{"formula": "monoclinic H₂SO₄", "sg": "C2/c", "xc": "r2SCAN+D3(BJ)", "remark": "doubtful", "lattice constant a [Å]": 8.158, "lattice constant b [Å]": 4.582, "lattice constant c [Å]": 8.507, "shortest distance from O to its first shell of neighbours [Å]": 0.995, "experiment": "a = 8.181, b = 4.696, c = 8.563 Å (113 K, diffraction, on the paper's own axes)"}
{"formula": "rock-salt CsF", "sg": "Fm-3m", "case": "+2.25% biaxial strain in the (001) plane", "xc": "PBEsol", "electron effective mass [electron masses]": 0.41}
{"formula": "NiAs-type ScTe", "case": "+2% strain applied along the [1-100] axis", "xc": "LDA", "volume [Å³ per atom]": 24.2}
{"formula": "rhombohedral Al₂BiSe", "sg": "R-3m", "xc": "HSE06", "volume [Å³ per atom]": 22.7}
{"formula": "tetragonal LiAlSe₂", "sg": "P-4m2", "xc": "rev-vdW-DF2", "formation energy [eV per atom]": -0.97}
{"formula": "CdIn2SiAs2P2", "sg": "Fmm2", "xc": "PBEsol", "bulk modulus [GPa]": 67}
{"formula": "rhombohedral ScGaZnO₄", "sg": "R3m", "case": "(0001) in-plane biaxial strain of +0.75%", "xc": "PBEsol", "theoretical smallest direct gap [eV]": 2.399}
{"formula": "BaCd2", "sg": "Fd-3m", "xc": "MS-PBEl", "volume [Å³ per atom]": 30.8}
{"formula": "tetragonal Ni₂Ag₂SnSb", "sg": "P4mm", "xc": "HSE06", "remark": "doubtful", "density of states within about 0.2 eV of the Fermi level [states/eV per atom]": 0.375}
{"formula": "BiAlSb2S6", "sg": "R3m", "xc": "LDA", "volume [Å³ per atom]": 21.8}
{"formula": "Sr2IrGe", "sg": "R3m", "xc": "PBEsol", "elastic constant C13 [GPa]": 8.58, "elastic constant C33 [GPa]": 31.11, "elastic constant C44 [GPa]": 3.35, "Drude plasma energy (mean over directions) [eV]": 3.938, "Drude plasma energy (in the basal plane) [eV]": 4.556, "resistivity times mean free path, ρλ (mean over directions) [10⁻¹⁶ Ω m²]": 16.41}
{"formula": "cubic MnAl₄", "sg": "Im-3m", "xc": "LDA", "magnetic moment [μB per atom]": 0.00}
{"formula": "orthorhombic tridymite (SiO₂)", "sg": "C222₁", "case": "(001) in-plane biaxial strain of +0.5%", "xc": "HSE06", "theoretical band gap [eV]": 7.36, "experiment": "unstrained SiO2 (amorphous, fused silica): band gap = 8.9 eV"}
{"formula": "tetragonal ordered Na₀.₅Li₁.₅O", "sg": "P-4m2", "xc": "HSE06", "theoretical smallest direct gap [eV]": 5.543}
{"formula": "rhombohedral MgPO₃", "sg": "R-3", "xc": "PBEsol", "electron effective mass [electron masses]": 0.86}
{"formula": "trigonal BaBi₂O₆", "sg": "P-31m", "xc": "PBEsol+D3(BJ)", "theoretical band gap [eV]": 1.19, "experiment": "band gap = 1.93 eV (PbSb2O6 type)"}